Simulation summary

| formula | space group | theory | average volume per atom [Å3/atom] | observed |
|---|---|---|---|---|
| rhombohedral PtMg | R-3m | r2SCAN | 16 | - |
| rhombohedral ZrPa2KP4 | R-3m | r2SCAN | 24 | - |
| Ca5Pd2Ga | I4/mcm | r2SCAN | 27 | - |
| trigonal BiNaO3 | P-31c | HSE06 | 15 | BiNaO3 (R-3): volume 14.30 Å³/atom (diffraction) |
| tetragonal V2O5 | P-4m2 | r2SCAN+U | 13 | V2O5 (Pmmn): volume 12.91 Å³/atom (diffraction) |
| orthorhombic CuK2As | Cmcm | r2SCAN+rVV10 | 27 | - |
| tetragonal Be4GeS6 | I-42d | HSE06 | 16 | - |
| GaAlO3 | Pna21 | HSE06 | 10 | - |
| hexagonal Ga3MnHf5 | P6_3/mcm | r2SCAN | 18 | - |
| orthorhombic Sn2TeSe | Pmc2_1 | r2SCAN+rVV10 | 30 | - |
| monoclinic Al5LiSb4Te2 | C2 | r2SCAN+rVV10 | 29 | - |
| triclinic InNi7Ag23KF48 | P-1 | r2SCAN+U | 14 | - |
| orthorhombic Cu2SiTe3 | Cmc2_1 | HSE06 | 26 | - |
| hexagonal HfRb2Si3O9 | P6_3/m | r2SCAN | 15 | - |
| monoclinic SnMg15CaSi7O32 | Cm | r2SCAN0 | 10 | - |
| trigonal Al3GaMg4Na4H24 | P-31c | r2SCAN | 11 | - |
| rhombohedral Hf6NiTe8 | R-3 | r2SCAN | 33 | - |
| eta-AlF3 | - | r2SCAN | 14 | AlF3 (R-3c): volume 10.90 Å³/atom (diffraction) |
| GaGeSe | R-3m | r2SCAN | 25 | - |
| MgZnBe3Se3S2 | Cmc21 | r2SCAN+rVV10 | 19 | - |
| monoclinic Pb8AgLi6Cl24 | C2 | HSEsol | 27 | - |
| orthorhombic Sn4RhSr | Cmcm | r2SCAN | 25 | - |
| Ca2OsO6 | P42/mnm | r2SCAN | 14 | - |
| orthorhombic Al2Sr2BaN4 | Pnna | r2SCAN | 16 | - |
| tetragonal CoMnRbAs2 | I-4m2 | r2SCAN | 23 | - |
| CuCdGeO4 | P4122 | r2SCANh | 11 | - |
| trigonal V2Al8LiRbO18 | P-3m1 | r2SCAN | 11 | - |
| In2AsP | Pna21 | r2SCAN | 27 | - |
| orthorhombic MgLaCsTe3 | Cmcm | HSE06 | 42 | - |
| rhombohedral HfYN2 | R-3m | PBEsol | 13 | - |
| tetragonal PbO | P4/n | HSE06+D3 | 21 | PbO (P4/nmm): volume 19.68 Å³/atom (77 K, diffraction) |
| rhombohedral Pd6La8Ca | R-3 | r2SCAN | 28 | - |